First-principles data

DFT-r2SCAN gives manganese cobalt germanide (Mn5CoGe2) (Amm2) a maximum local magnetic moment of 3.69 μ_B, a saturation magnetization of 1.30 T, an absolute spin polarisation at the Fermi level of 9 % and an energy gain of the FM state over the most stable alternative spin configuration of -67 meV per magnetic atom.

DFT-r2SCAN predicts that the V-Cr-Ni compound V9Cr3Ni4 (P4_2/mmc) has a maximum local magnetic moment of 2.32 μ_B, a saturation magnetization of 0.00 T, an absolute spin polarisation at the Fermi level of 0.00 % and an energy gain of the FM state over the most stable alternative spin configuration of -186 meV per magnetic atom.

DFT-r2SCAN gives Ca2 Mg1 Mn2 O2 P2 (I4/mmm) a maximum local magnetic moment of 3.64 μ_B, a saturation magnetization of 0.00 T and an energy gain of the FM state over the most stable alternative spin configuration of -559 meV per magnetic atom.

DFT-r2SCAN gives the Mn-Fe-Co compound Mn2FeCo (P4/mmm) a maximum local magnetic moment of 3.31 μ_B, a saturation magnetization of 0.00 T, an absolute spin polarisation at the Fermi level of 0.00 % and an energy gain of the FM state over the most stable alternative spin configuration of -49 meV per magnetic atom.

DFT-r2SCAN predicts that Sc6Si (C2/m) has a maximum local magnetic moment of 0.38 μ_B, a saturation magnetization of 0.00 T, an absolute spin polarisation at the Fermi level of 0.00 % and an energy gain of the FM state over the most stable alternative spin configuration of -8 meV per magnetic atom.

r²SCAN+U gives Ba2 O24 Re3 Sr6 Ti5 (C2/m) a maximum local magnetic moment of 1.17 μ_B, a saturation magnetization of 0.00 T and an energy gain of the FM state over the most stable alternative spin configuration of -149 meV per magnetic atom.

r²SCAN+rVV10 predicts that tantalum iron arsenide (TaFeAs2) (Pnma) has a maximum local magnetic moment of 2.80 μ_B, a saturation magnetization of 0.49 T, an absolute spin polarisation at the Fermi level of 35 % and an energy gain of the FM state over the most stable alternative spin configuration of 10.7 meV per magnetic atom.

DFT-r2SCAN gives magnesium gallium iridium oxide (MgGaIrO5) (P-1) a maximum local magnetic moment of 0.72 μ_B, a saturation magnetization of 0.00 T and an energy gain of the FM state over the most stable alternative spin configuration of -26.5 meV per magnetic atom.

r²SCAN+U predicts that Mn1 O4 Si1 V1 (Pnma) has a maximum local magnetic moment of 4.25 μ_B, a saturation magnetization of 0.29 T and an energy gain of the FM state over the most stable alternative spin configuration of -39 meV per magnetic atom.

DFT-r2SCAN gives strontium scandium iridium oxide (SrSc2IrO6) (R3) (remark: the magnetic order is undecided) a maximum local magnetic moment of 0.61 μ_B, a saturation magnetization of 0.10 T, an absolute spin polarisation at the Fermi level of 89 % and an energy gain of the FM state over the most stable alternative spin configuration of 0.0 meV per magnetic atom.

DFT-r2SCAN predicts that Ge1 Mn1 N5 Si2 (C2/m) has a maximum local magnetic moment of 3.08 μ_B, a saturation magnetization of 0.00 T and an energy gain of the FM state over the most stable alternative spin configuration of -231 meV per magnetic atom.

r²SCAN+rVV10 gives Ag2Mn4GeTe3 (P-4m2) a maximum local magnetic moment of 4.05 μ_B, a saturation magnetization of 0.00 T, an absolute spin polarisation at the Fermi level of 0.00 % and an energy gain of the FM state over the most stable alternative spin configuration of -286 meV per magnetic atom.

DFT-r2SCAN gives MgMoCo (Pc) a maximum local magnetic moment of 1.94 μ_B and an absolute spin polarisation at the Fermi level of 30 %.

r²SCAN+U predicts that Cr2 Fe1 Li11 O18 Ti4 (C2/m) has a maximum local magnetic moment of 3.98 μ_B, a saturation magnetization of 0.00 T and an energy gain of the FM state over the most stable alternative spin configuration of -43 meV per magnetic atom.

DFT-r2SCAN gives KSbO3-type Bi3Os3O11 (remark: the magnetic order is undecided) a maximum local magnetic moment of 0.47 μ_B, a saturation magnetization of 0.04 T, an absolute spin polarisation at the Fermi level of 27 % and an energy gain of the FM state over the most stable alternative spin configuration of -9 meV per magnetic atom.

r²SCAN+U predicts that FeOCl (iron(III) oxychloride) (Pmmn) has a maximum local magnetic moment of 3.90 μ_B, a saturation magnetization of 0.00 T and an energy gain of the FM state over the most stable alternative spin configuration of -108 meV per magnetic atom.

DFT-r2SCAN gives cesium zinc iron sulfide (CsZn4Fe5S12) (P1) a maximum local magnetic moment of 3.48 μ_B, a saturation magnetization of 0.00 T and an energy gain of the FM state over the most stable alternative spin configuration of -421 meV per magnetic atom.

DFT-r2SCAN predicts that copper platinum scandium oxide (CuPt2ScO6) (P4_2/nnm) has a maximum local magnetic moment of 0.57 μ_B, a saturation magnetization of 0.00 T, an absolute spin polarisation at the Fermi level of 0.00 % and an energy gain of the FM state over the most stable alternative spin configuration of -63 meV per magnetic atom.

Measurements on VFe (Pm-3m) find an ordered moment of 0.91 μB (for Fe, ordered alloy, average Fe moment) and a net moment of 0.41 μB/atom (roughly). DFT-r2SCAN predicts that VFe (Pm-3m) has a maximum local magnetic moment of 2.46 μ_B, a saturation magnetization of 0.37 T and an absolute spin polarisation at the Fermi level of 33 %.

r²SCAN+U predicts that titanium osmium oxide (Ti2OsO6) (P2_1/c) has a maximum local magnetic moment of 0.78 μ_B, a saturation magnetization of 0.00 T and an energy gain of the FM state over the most stable alternative spin configuration of -153 meV per magnetic atom.

DFT-r2SCAN predicts that Sc5MgSi (Cmcm) (remark: the magnetic order is undecided) has a maximum local magnetic moment of 0.29 μ_B, a saturation magnetization of 0.14 T, an absolute spin polarisation at the Fermi level of 34 % and an energy gain of the FM state over the most stable alternative spin configuration of 4 meV per magnetic atom.

r²SCAN+U+rVV10 gives chromium vanadium fluoride (CrVF7) (C222_1) a maximum local magnetic moment of 2.39 μ_B, a saturation magnetization of 0.00 T and an energy gain of the FM state over the most stable alternative spin configuration of -12 meV per magnetic atom.

r²SCAN+rVV10 gives cobalt indium iridium sulfide (CoInIrS4) (Cm) a maximum local magnetic moment of 2.25 μ_B, a saturation magnetization of 0.09 T and an energy gain of the FM state over the most stable alternative spin configuration of -34 meV per magnetic atom.

DFT-r2SCAN gives strontium nickel oxide (Sr10Ni5O19) (Immm) (remark: the magnetic order is undecided) a maximum local magnetic moment of 0.75 μ_B, a saturation magnetization of 0.07 T, an absolute spin polarisation at the Fermi level of 72 % and an energy gain of the FM state over the most stable alternative spin configuration of 0.0 meV per magnetic atom.